- ScNi2Pd2H4 (scandium nickel palladium hydride) in C2/m: r2SCAN V/N 8.8 Å³ per atom
- CaMg2Bi2 intermetallic in P-3m1, temperature: 300: Boltzmann equation in PET-MAD (on a structure that the potential relaxed and DFT didn't) direction-averaged lattice thermal conductivity at room temperature from the phonon BTE with a machine-learning interatomic potential 3.90 W/(m K), BTE-calculated κ_latt in the direction of easiest heat flow at room temperature (ML interatomic potential) 3.90 W/(m K), lowest principal lattice thermal conductivity (LTC) at room temperature from a phonon BTE calculation with a machine learning potential (MLP) 3.70 W/(m K), highest-to-lowest directional ratio of lattice thermal conductivity κ_l at room temperature obtained by solving the BTE with a machine learning potential (MLP) 1.05, directionally averaged lattice thermal conductivity κ_L of the isotopically pure crystal at room temperature from the phonon BTE with an ML potential 3.90 W/(m K), mean relative phonon linewidth at room temperature (BTE, machine-learning potential) 1.7 %; vs measured: thermal conductivity 2.91 W/(m K) (polycrystal, 295 K, less the electrons' part, measured total less Wiedemann-Franz electronic part)
- Y2Ga2I (yttrium gallium iodide) in P63/mmc: r²SCAN+rVV10 heat of formation -0.95 eV per atom
- ScSiS in P4/nmm: r2SCAN V/N 17.3 Å³ per atom
- SrBi3 intermetallic in Pm-3n: PBE V/N 33.7 Å³ per atom
- LuPtPb intermetallic in F-43m: r2SCAN calculated energy gap 0.00 eV
- Rb2AlBiH2 (rubidium aluminum bismuth hydride) in Imm2: r2SCAN heat of formation -0.41 eV per atom
- NbZnSb (niobium zinc antimonide) in P4/nmm: r²SCAN+rVV10 V/N 19.1 Å³ per atom